First-principles data

Crystal  Space group  Case  Functional  Remark  Volume [Å3/atom]  expt.
GaAl2P2As  Cm  -  SevenNet-0 (machine-learned potential)  -  21.7  -
In  P6/mmm  -  PBEsol+D3(BJ)  -  25.0  In (I4/mmm): volume = 25.49 Å³/atom (diffraction)
Ti2NbPt  Fm-3m  -  DFT (r2SCAN)  -  15.9  -
KGaSnO4  P6_3  -  DFT (PBEsol)  -  17.9  -
sinoite (Si2N2O)  -  -2.4% biaxial strain in the (001) plane  DFT (PBE)  -  11.7  unstrained Si2N2O (Cmc21): volume = 11.76 Å³/atom (diffraction)
AlCu  R-3m  -  PET-OMat-S (machine-learned potential)  -  13.6  AlCu (C2/m): volume = 14.03 Å³/atom (diffraction)
CdCu  Amm2  -  DFT (PBEsol)  doubtful  16.6  -
HfTi6N7  I4/mmm  +2% biaxial strain in the (001) plane  DFT-LDA  -  9.8  -